RuOS (space group Pmn21), +0.8% biaxial strain in the (001) plane; SevenNet-l3i5 (machine-learned potential); cell volume per atom 13.2 Å3/atom
Al2PAs (space group Pmn21); LDA; lowest zone-centre optic mode frequency (negative when imaginary) 90.41 cm-1
In2SeS (space group P-3m1); GW (G₀W₀@PBE); computed energy gap 1.22 eV
PbZnSe2 (space group R-3m); PBEsol (remark: without LO-TO splitting); highest phonon wavenumber at q = 0 (without LO–TO splitting) 163 cm-1
YCrAsS (space group P4/nmm), in the LaCrAsS lattice; HSE03; magnetic moment 0.00 Bohr magnetons per atom
K₂SbNbO₆ (space group P4/mmm), under 5 GPa pressure; PBEsol; lattice constant a 3.951 Å; cell parameter along the c axis 7.868 Å; mass per unit volume 5.258 g/cm3; mean nearest-neighbour distance 2.133 Å; shortest center-to-vertex distance in the O coordination polyhedron 1.964 Å; maximum first-shell bond length around oxygen 1.975 Å
Mg2BeZn3Te6 (space group P3m1); PET-MAD-S 1.6 (machine-learned potential) (remark: without LO-TO splitting); highest phonon wavenumber at q = 0 (without LO–TO splitting) 453 cm-1
Cs₂Mg₃N₂Se (space group P6/mmm); MACE-MPA-0 (machine-learned potential); lowest zone-centre optic mode frequency (negative when imaginary) -174.5 cm-1
Ag₆MnO₄ (space group P4₂/nmc); r2SCAN; maximum spin magnetic moment on a single atom 4.320 μB
Pb₂SnO₃ (space group P2₁/m), ε = -3.6% along [100], all other strain components zero; rev-vdW-DF2; computed smallest direct gap 1.931 eV
SnBi₂Te₄, nanosheet; PBE (remark: without LO-TO splitting); highest phonon wavenumber at q = 0 (without LO–TO splitting) 138 cm-1
AlCu (space group P6₃/mmc), in the SnCu lattice; PBE; average DOS within approximately ±0.2 eV of the Fermi level 0.533 states/eV per atom; average v_F 8.735 10⁵ m/s
YNbO₄ (space group P2/c), +2.4% (001) biaxial strain, out-of-plane dimension fixed; PBEsol; mean nearest-neighbour distance 1.981 Å; shortest center-to-vertex distance in the Y coordination polyhedron 2.303 Å; maximum first-shell bond length around yttrium 2.536 Å
Sb₂SeTe₂, nanosheet; r2SCAN (remark: doubtful); EA 4.15 eV
Cu2CoSnSe4 (space group I-42m), +2.4% biaxial strain in the (110) plane; PBEsol; cell volume per atom 22.4 Å3/atom; vs experimental value: unstrained Cu2CoSnSe4 (I-42m): volume 22.72 Å³/atom (diffraction)
WZ InAs; GFN1-xTB (tight binding); cell volume per atom 28.1 Å3/atom; vs experimental value: InAs (F-43m): volume 27.79 Å³/atom (diffraction)
MnZn₃ (space group P4/mmm), (001)-plane biaxial strain: +1.6%; SevenNet-0 (machine-learned potential); cell volume per atom 14.0 Å3/atom; vs experimental value: unstrained MnZn3 (Pm-3m): volume 14.38 Å³/atom (diffraction)
MoO2, sheet; PBE; average in-plane Young's modulus of the sheet 202.6 N/m
V₃Mn₃Sn₂ (space group Amm2), (001)-plane biaxial strain: +0.8%; PBEsol; cell volume per atom 14.3 Å3/atom
RuCuAl₄ (space group P4/nmm); PET-OMat-S (machine-learned potential); lowest zone-centre optic mode frequency (negative when imaginary) 22.85 cm-1
Y₂TaNbO₈ (space group C2), (100)-plane biaxial strain: -0.75%; PBEsol (remark: doubtful); effective mass of electrons 3.07 m₀
tetragonal FeS; rVV10; computed energy gap 0.00 eV; vs experimental value: FeS (P-62c): band gap 0.1 eV (p-type)
MnCr₂O₄ (space group I4₁md), (100)-plane biaxial strain: +3%; PET-OMat-S (machine-learned potential); cell volume per atom 11.8 Å3/atom; vs experimental value: unstrained MnCr2O4 (Fd-3m): volume 10.72 Å³/atom (diffraction)
In₃Na₅O₄ (space group I4/mmm); PBE; heat of formation -0.92 eV per atom
In2AlAs2Sb (space group P3m1), -2.4% biaxial strain in the (0001) plane; PBEsol; lowest zone-centre optic mode frequency (negative when imaginary) 31.20 cm-1
Ga₄Al₃N₄Sb₃ (space group Cm); MACE-MPA-0 (machine-learned potential) (remark: doubtful: it relaxed to a cell whose proportions differ from the given one's by over 8%); heat of formation -0.28 eV per atom
Ta₃VO₁₀ (space group Pm), (100)-plane biaxial strain: -1.5%; PBEsol; computed energy gap 1.61 eV
RbFeW₂O₈ (space group P3̄m1); PBE+U; cell volume per atom 19.0 Å3/atom
MgZn₃S₄ (space group P4̄3m); r2SCAN; computed energy gap 2.78 eV; vs experimental value: Zn0.75Mg0.25S (alloy, P63mc): band gap 3.95 eV (film, 300 K, optical transmission)
CdZnSeTe (space group P3m1), +1% (0001) biaxial strain, out-of-plane dimension fixed; HSE06; computed smallest direct gap 0.476 eV
Mg₄CdS₅ (space group I4̄m2); vdW-DF-C09; effective mass of electrons 0.25 m₀
LiFeBO3 (space group Cc); PBE+U; lattice constant a 5.206 Å; b 9.012 Å; cell parameter along the c axis 10.37 Å; ∠(a, c) of the conventional cell 91.60 deg